Computed values

r2SCAN predicts that zirconium trihydride (P6_3/mmc, No. 194) has a magnetic moment per atom of 0.00 μB per atom.
strained cells' stresses (r²SCAN+rVV10) predicts that Y2CBr2 (P-3m1, No. 164) has a longitudinal (P-wave) modulus fed into AMSET of 73 GPa.
r2SCAN gives PdRhO2 (P6_3/mmc, No. 194) a calculated electronic band gap of 0.00 eV. Experiment gives PdRhO2 (R-3m) a band gap of 0 eV (metallic, no gap).
r²SCAN+rVV10 predicts that strontium iodide (Pnma, No. 62) has a mean refractive index change per unit pressure of 70.13 10⁻³ per GPa, a largest stress-optical coefficient of 21.9 per TPa, a largest longitudinal-mode acousto-optic figure of merit of 164.05 10⁻¹⁵ s³/kg and a Brillouin figure (n⁷p²/ρv)_max of 700.5 10⁻⁹ m² s/kg.
r2SCAN predicts that PdPt4Cd4 (I4/mmm, No. 139) has a crystallographic density Dx of 14.68 g cm⁻³, a ΔE vs. competing phases of 48 meV per atom, an E_coh of 3.79 eV per atom and a D(EF) of 0.31 per eV per atom.
r2SCAN predicts that Ac2PdTl4In4 (P4/mmm, No. 123) has an atomic volume of 27.9 Å3/atom.
r²SCAN+rVV10 gives NiCrO4 (P2/c) an atomic volume of 9.2 Å3/atom. In the lab, NiCrO4 (Cmcm) shows a volume of 11.51 Å³/atom (diffraction).
r²SCAN, of the electrons alone, at long wavelengths predicts that ZnBeSi2O6 (R-3, No. 148) has a refractive index anisotropy (Δn) of 0.009 and a refractive index of 1.557.